Computed values

| compound | symmetry | case | functional | remark | result | measured |
|---|---|---|---|---|---|---|
| FeNi$_5$Si | #123 | - | DFT (r2SCAN) | - | enthalpy of formation -0.2 eV/atom | - |
| MgV$_3$O$_7$ | #62 | - | r²SCAN+U | - | modulus of rigidity 40 GPa; Young's modulus E 104 GPa | - |
| zirconium silicon selenide | #139 | - | r²SCAN+rVV10 | - | modulus of rigidity 70 GPa; Young's modulus E 174 GPa | - |
| Cu6PtO8 | Immm | - | r²SCAN+U | - | modulus of rigidity 30 GPa; Young's modulus E 83 GPa | - |
| Ca$_3$TiO$_5$ | #123 | (210) surface | DFT (r2SCAN) | - | surface formation energy 0.9 J/m2 | - |
| CsTh$_4$Al$_3$Si$_7$ | #187 | - | DFT (r2SCAN) | - | volume 23 A^3/atom | - |
| Ca$_3$MgTeSe$_3$ | #123 | - | r²SCAN+rVV10 | - | E$_b$ (hydrogenic donor) 36.3 meV; hydrogenic donor radius 12.0 Å; static relative permittivity ε$_r$ screening a point charge 17.0 | - |
| Zn$_2$ScGaO$_5$ | #194 | (21$\bar{3}$0) surface | DFT (r2SCAN) | - | surface formation energy 1.2 J/m2 | - |
| Mg$_{24}$CrV$_5$O$_{30}$ | #2 | - | r²SCAN+U | - | modulus of rigidity 104 GPa; Young's modulus E 259 GPa | - |
| VGaB | #63 | - | DFT (r2SCAN) | - | incompressibility 182 GPa | - |
| NaCa12Sn4SbTe18 | P4mm | - | DFT (r2SCAN) | - | density ρ 4.81 g/cc; formation energy with respect to competing phases 21 meV atom⁻¹; energy of cohesion 3.67 eV/atom | - |
| Ir$_2$Be$_2$Zn | #127 | - | DFT (r2SCAN) | - | enthalpy of formation -0.5 eV/atom | - |
| Mg$_2$HfTe$_4$ | #91 | (001) surface | r²SCAN+rVV10 | may be polar | surface formation energy 0.5 J/m2 | - |
| Cs2SnTeSe2 | C2/m | - | DFT (r2SCAN) | - | total magnetic moment per atom 0.0 μ_B/atom | - |
| V$_2$OsB$_2$ | #65 | nonmagnetic calculation | DFT (r2SCAN) | - | enthalpy of formation -0.6 eV/atom | - |
| Pd$_5$Pt$_4$Bi | #139 | - | DFT (r2SCAN) | - | density ρ 15.89 g/cc; formation energy with respect to competing phases 17 meV atom⁻¹; energy of cohesion 4.65 eV/atom; DOS at the Fermi level 0.96 per eV per atom | - |
| BaTcO$_3$ | #221 | - | hybrid DFT (HSE06) | - | computed minimum vertical gap between the valence and conduction bands 2.74 eV; computed band gap including spin-orbit coupling 2.70 eV | - |
| BaPb$_3$ | #221 | nonmagnetic calculation | r²SCAN+rVV10 | - | computed VBM–CBM gap 0.0 eV | BaPb3 (R-3m): band gap = 0 eV (a metal, no gap) |
| Zn$_2$NiO$_4$ | #65 | - | DFT (r2SCAN) | - | enthalpy of formation -1.2 eV/atom | - |
| Ba$_{15}$Sc$_{16}$Ir$_4$O$_{45}$ | #12 | - | HSEsol | - | total magnetic moment per atom 0.0 μ_B/atom | - |
| Co$_3$Ge$_4$ | #12 | - | DFT (r2SCAN) | - | maximum magnetic moment on an individual atom 1.36 Bohr magnetons; μ_0M_s 0.00 T; magnitude of the spin polarisation of the Fermi-level density of states 0.00 %; magnetic energy difference ΔE = E$_{other}$ − E$_{FM}$ (lowest-energy other order) -31 meV per magnetic atom | - |
| Pd$_3$AuS$_4$ | #84 | - | DFT (r2SCAN) | - | enthalpy of formation -0.4 eV/atom | - |
| indium(I) tetrafluoroborate | #62 | - | DFT (r2SCAN) | - | enthalpy of formation -2.7 eV/atom | - |
| NH$_4$TlGe$_2$Cl$_6$ | #4 | - | r²SCAN+rVV10 | - | total magnetic moment per atom 0.0 μ_B/atom | - |
| Cu$_4$S$_3$ | #164 | - | DFT (r2SCAN) | - | incompressibility 93 GPa | - |
| Ge$_2$S$_3$ | #162 | - | hybrid DFT (HSE06) | - | total magnetic moment per atom 0.0 μ_B/atom | - |
| Zr9Ga2C6 | P-3m1 | - | DFT (r2SCAN) | - | total magnetic moment per atom 0.0 μ_B/atom | - |
| Ti$_6$Ru$_7$Al | #148 | (10$\bar{1}$0) surface | DFT (r2SCAN) | - | surface formation energy 2.9 J/m2 | - |
| Zr$_3$Cd$_2$B$_4$ | #164 | - | DFT (r2SCAN) | - | volume 14 A^3/atom | - |
| Li6InN3 | C2/m | - | hybrid DFT (HSE06) | - | computed VBM–CBM gap 2.6 eV | - |
| L12 Pt3Ag | Pm-3m | - | DFT (r2SCAN) | - | volume 16 A^3/atom | volume = 14.83 Å³/atom (diffraction) |
| Lu$_3$MgAs$_3$Te | #129 | (001) surface | r²SCAN+rVV10 | - | surface formation energy 0.3 J/m2 | - |